Simulation summary

crystal  space group  system  experimental value  theory  remark  result
Mg$_{4}$TiSiO$_{8}$  P3m1  -  -  DFT-HSE06  -  theoretical energy band gap 6.31 eV
Pd  Cmcm  -  Pd (Fm-3m): volume 14.71 Å³/atom (diffraction)  MACE-MPA-0 (machine-learned potential)  -  atomic volume 16.2 Å³ per atom
AlSb  F$\bar{4}$3m  -  smallest direct gap 2.3 eV (300 K)  GW (G₀W₀@PBE)  -  theoretical direct band gap 2.049 eV
HfSn$_{5}$N$_{8}$  F$\bar{4}$3m  -  -  HSE06@PBE  -  theoretical energy band gap 1.88 eV
TaSb$_{2}$VO$_{10}$  Amm2  under biaxial strain of +1.5% in the (010) plane  -  DFT-PBEsol  -  maximum distance from Sb to its first-shell neighbors 2.021 Å; lattice strain Δd/d$_{0}$ of the (010) planes -0.362 %
ilmenite-type GeMnO3  R-3  -  -  DFT-PBEsol  not the ground state  net magnetization 1.00 Bohr magnetons per atom
Ge$_{5}$Si$_{2}$C  P3m1  +1.5% uniaxial strain parallel to [11$\bar{2}$0]  -  DFT-PBEsol  -  cell length a 3.783 Å; c-axis length 12.51 Å; crystal density 4.575 g/cm3; average nearest-neighbor distance 2.259 Å; smallest first-neighbour distance of carbon 2.014 Å; maximum distance from C to its first-shell neighbors 2.278 Å
LaCu$_{2}$InO$_{4}$  C2/m  under biaxial strain of -2% in the (001) plane  -  SevenNet-0 (machine-learned potential)  -  lowest optical-branch frequency at the BZ center (negative for an imaginary mode) 77.30 cm⁻¹
Hg$_{3}$S$_{2}$Se  P31m  -  -  DFT-PBEsol  -  crystal density 7.732 g/cm3; average nearest-neighbor distance 2.566 Å; cell length a 7.315 Å; c-axis length 6.904 Å; average Hg-site bond length (4 nearest neighbors) 2.588 Å
Fe$_{2}$Pd  P$\bar{6}$m2  -  -  AM05  -  net magnetization 1.56 Bohr magnetons per atom
Cu$_{2}$ZrSiO$_{6}$  R3  -  -  MACE-MPA-0 (machine-learned potential)  -  elastic stiffness constant C$_{11}$ 255.6 GPa; elastic stiffness constant C$_{12}$ 163.9 GPa; elastic stiffness constant C$_{13}$ 61.88 GPa; elastic stiffness constant C$_{33}$ 143.1 GPa; elastic stiffness constant C$_{44}$ -5.23 GPa
Li$_{3}$Si  Pm$\bar{3}$m  -  -  PET-OMat-S (machine-learned potential)  -  atomic volume 15.0 Å³ per atom
CeB6  Pm-3m  -  highest zone-centre phonon 1271 cm⁻¹ (single crystal, 300 K, Raman scattering)  DFT-PBEsol  without LO-TO splitting  highest-frequency Γ mode without LO–TO splitting 1343 cm⁻¹
TaAs  I4$_{1}$md  -  -  DFT (LDA)  -  lowest optical-branch frequency at the BZ center (negative for an imaginary mode) 127.7 cm⁻¹
Li$_{3}$VTe$_{3}$S  R3m  -  -  PBEsol+SOC  -  hole effective mass m$_{h}$* harmonically averaged over directions 0.795 m_0
Li$_{2}$BiNbO$_{6}$  P4/m  -  -  SevenNet-l3i5 (machine-learned potential)  without LO-TO splitting  highest-frequency Γ mode without LO–TO splitting 731 cm⁻¹